According to r²SCAN+rVV10, Al2BaAs2 [P6_3/mmc] has a volume of 26 Å³ per atom.

At the r²SCAN level, Ti9C6Sb2 [C2/m] shows a volume of 14 Å³ per atom.

According to r²SCAN, AlZrPt2 [P6_3/mmc] has a volume of 17 Å³ per atom.

At the r²SCAN level, Zn3Mg12TlSe16 [I-43m] shows a volume of 26 Å³ per atom.

According to optB86b-vdW, As2Te2S [R-3m] has a volume of 26 Å³ per atom.

At the r²SCAN level, Li6O2Te [Pnma] shows a volume of 13 Å³ per atom.

At the r²SCAN level, TaNbC2 [Fd-3m] shows a volume of 11 Å³ per atom.

According to r²SCAN+U, Ni3SiO5 [C2/m] has a volume of 10 Å³ per atom.

According to r²SCAN, AlGd3O6 [Cmc2_1] has a volume of 14 Å³ per atom.

According to r²SCAN, OsFeO4 [C2/m] has a volume of 10 Å³ per atom.

At the r²SCAN level, YIrC4N4 [I4/m] shows a volume of 17 Å³ per atom.

According to r²SCAN, HfCd [P4/mmm] has a volume of 21 Å³ per atom.

At the r²SCAN level, WHfC2 [I4_1/amd] shows a volume of 11 Å³ per atom.

At the r²SCAN+rVV10 level, ScSnF5·H2O [Cm] shows a volume of 14 Å³ per atom.

At the r²SCAN level, K2C3O3N3H [Cmcm] shows a volume of 12 Å³ per atom. When it is measured, the volume is 12.45 Å³/atom (293 K, diffraction).

At the r²SCAN level, TiVP4 [Cm] shows a volume of 14 Å³ per atom.

According to r²SCAN+U, Fe2Zn4O7 [P2/m] has a volume of 17 Å³ per atom.

According to r²SCAN+rVV10, GaInTeO6 [P4_2nm] has a volume of 11 Å³ per atom.

According to r²SCAN+rVV10, InPbTe2 [R-3m] has a volume of 32 Å³ per atom.

At the r²SCAN level, ZrBa2O3 [Immm] shows a volume of 19 Å³ per atom.

According to r²SCAN, BeCN2 [Pmma] has a volume of 9 Å³ per atom.

At the r²SCAN+rVV10 level, Cu2Zr4NaSi4P2Se2Cl [I4/mmm] shows a volume of 18 Å³ per atom.

According to r²SCAN, CuGaSi2O6 [C2/c] has a volume of 10 Å³ per atom.

According to r²SCAN, Zn2Sn3Ta2O13 [P-1] has a volume of 12 Å³ per atom.

At the r²SCAN level, Be13C5N2 [Amm2] shows a volume of 7 Å³ per atom.

According to r²SCAN, Ti4N5 [P-1] has a volume of 10 Å³ per atom.

At the r²SCAN level, AgPt6Hf [R3m] shows a volume of 16 Å³ per atom.

At the HSEsol level, AuPr18Cs17S36 [P3m1] shows a volume of 31 Å³ per atom.

According to r²SCAN+U, Fe14Ca4O25 [R32] has a volume of 12 Å³ per atom.

According to r²SCAN+U, GaInFeO4 [P2/m] has a volume of 12 Å³ per atom.

According to r²SCAN+rVV10, ZrHfInLiS6 [C2/c] has a volume of 22 Å³ per atom.

At the r²SCAN level, Hf6In3N4 [R3m] shows a volume of 16 Å³ per atom.